First-principles data

PBEsol gives Al5GaN6 [P31m] (uniaxial [0001] strain of -4.5%) a strain averaged over the two transverse directions of 1.084 %. SevenNet-0 (machine-learned potential) predicts that HgPtF6 [R-3m] (remark: doubtful: it relaxed to a cell whose proportions differ from the given one's by over 8%) has an E_f of -1.3 eV/atom. PBE predicts that KNbO3 [Pm-3m] (+1% biaxial strain in the (001) plane) has a min. optical phonon freq. at Γ (imag. as negative) of -281.7 1/cm. HSE06@PBE gives SiPCl [P1] a computed band gap of 1.3 eV. LDA gives SnGe [I-4m2] (at 4 GPa) a computed band gap of 0.0 eV. LDA gives alpha-Sn [Fd-3m] a volume of 33 Å³ per atom. Measurements on it find a volume of 34.19 Å³/atom (diffraction). PBEsol gives ThGa [Pnma] a density of states N(E) averaged over approximately EF ± 0.4 eV of 0.882 states/eV per atom. PET-OMat-S (machine-learned potential) predicts that HfMoS4 [P-4m2] has a min. optical phonon freq. at Γ (imag. as negative) of -63.50 1/cm.